| formula | symmetry | system | functional | remark | theoretical bandgap [eV] | measured |
|---|---|---|---|---|---|---|
| rutile nickel fluoride | No. 136 | - | PBE+U | not the ground state | 4.8 | band gap 9.0 eV |
| Al4InSb5 | No. 8 | - | revPBE | - | 1.1 | - |
| Mg2TiO4 | P4122 | -4.5% biaxial strain in the (001) plane | r2SCAN meta-GGA | - | 3.9 | - |
| Pt2TaTe6 | No. 12 | - | DFT (PBEsol) | - | 0.0 | - |
| PtSiW | No. 63 | - | DFT (PBEsol) | - | 0.0 | - |
| A15 GaMo3 | - | pressure: 1.5 GPa | DFT (PBEsol) | - | 0.0 | GaMo3 (Pm-3n) at ambient pressure: band gap 0 eV (a metal, no gap) |
| FeGa2Ru | No. 123 | pressure: 6 GPa | r2SCAN meta-GGA | - | 0.0 | - |
| MgO2Zn | No. 166 | - | DFT-LDA | - | 2.4 | MgO2Zn (alloy, P63mc): band gap 4.5 eV (film) |